Task: estimate the MS1 result for C₆H₁₆Al₂Cl₄N₂ (space group P1̄) (uniaxially strained by +1% along [010], zero transverse strain).
Answer: calculated smallest valence-to-conduction band gap at the same k-point 6.642 eV

Q: What does DD-r2SCANH give for C6H6O7 (space group P212121) (at 1 GPa)?
A: The calculated smallest valence-to-conduction band gap at the same k-point is 8.880 eV.

Q: What does HSE06 give for SrCaY₄O₈ (space group F4̄3m) (-0.8% biaxial strain parallel to (001))?
A: The calculated smallest valence-to-conduction band gap at the same k-point is 5.750 eV.

Q: What does HSE06+D3 give for titanium trisulfide (TiS₃) (space group P2₁/m) (+3% shear deformation between [010] and [001])?
A: The calculated smallest valence-to-conduction band gap at the same k-point is 1.076 eV, the hole effective mass (harmonic mean over directions) is 0.633 m₀, the E(ε) − E(0) is 0.635 meV/atom and the τ is 0.373 GPa.
When TiS3 (P21/m) is measured, the optical gap is 1.07 eV (at an unstated temperature, from the photocurrent's spectrum, on interconnected ribbons). When unstrained TiS3 (P21/m) is measured, the hole mass is 0.37 m_e (along a, nano-ARPES).